Compound; Space group; Case; Theory; Remark; Calculated Eg [eV]; lab value
HgBe15Te8S8; No. 5; -; r²SCANh; -; 2.97; -
SnGeSe2; Pmc21; -; DD-r²SCANH with spin-orbit coupling; -; 1.14; -
Ca2Ga2O5; No. 46; -; HSE06; -; 4.03; -
lanthanum magnesium titanate; No. 14; start: r²SCAN; GW (G0W0@r²SCAN); -; 5.63; -
rhombohedral bismuth triselenide; -; -; HSE06; -; 0.88; band gap = 0.3 eV (rhombohedral, single crystal)
Bi4CdTe7; No. 164; -; HSE06; -; 0.95; -
AcGaN; P4/nmm; -; HSE06; -; 0.00; -
β-silver metavanadate; No. 8; start: HSE06; GW (G0W0@HSE06); -; 3.03; -
Ba3Ga2N4; No. 52; -; HSE06; -; 2.67; -
Y16RhHf15O56; No. 166; -; HSE06; -; 2.14; -
Mn3TeO6; R-3; -; r²SCANh; -; 2.27; optical gap = 2.6 eV (from a plot for an indirect gap, at room temperature, by diffuse reflectance, on a powder)
AgCd2GaS4; Pmn21; -; HSE06+D3; -; 2.32; optical gap = 2.15 eV (orthorhombic, 300 K)
(C5H9N4)(CH3O3S)·H2O; P-1; -; HSE06; -; 4.57; -
Sr(N3)Cl; No. 11; -; r²SCAN; -; 4.71; -
Cs2AgNbS4; Fddd; -; DD-r²SCANH with spin-orbit coupling; -; 4.19; -
4H-ZnS; P63mc; -; HSE06; -; 3.41; band gap = 3.85 eV (4H)
Ca3VN3; No. 63; -; HSE06; -; 1.89; -
NaBaSn; No. 62; -; r²SCAN+rVV10; -; 0.00; -
chalcopyrite CuGaTe2; I-42d; -; an optimally tuned hybrid with spin-orbit coupling; -; 1.23; band gap = 1.23 eV (chalcopyrite)
ZnTe; P6422; -; G0W0 with spin-orbit coupling; -; 1.42; "ZnTe (phase not stated): band gap = 2.26 eV (300 K, direct; zincblende and wurtzite not distinguished)"
NaYSe2; No. 166; -; HSE06; -; 2.68; -
Ti2Si2O7; No. 12; -; PBE0; -; 3.96; -
Hg2CdZnS4; I-42m; -; HSE06+D3; -; 1.46; -
AgMgGaSe3; C2221; -; HSE06; -; 1.99; -
aluminum monoxycarbide; No. 166; -; HSE06; -; 1.76; -
K2CuTaO4; No. 123; -; HSE06; -; 3.16; -
BaTb2PdO5; No. 127; -; r²SCAN; 4f levels left out; 2.53; -
Y3SnSe2; No. 15; -; HSE06 with spin-orbit coupling; -; 0.00; -
Ga26SbN27; No. 225; -; r²SCANh; -; 0.70; -
Ti3Cu4; I4/mmm; -; r²SCAN; -; 0.00; -
HfZrO4; P21/c; -; HSE06; -; 5.42; -
Lu17PdAl6O36; No. 1; -; HSE06; -; 2.48; -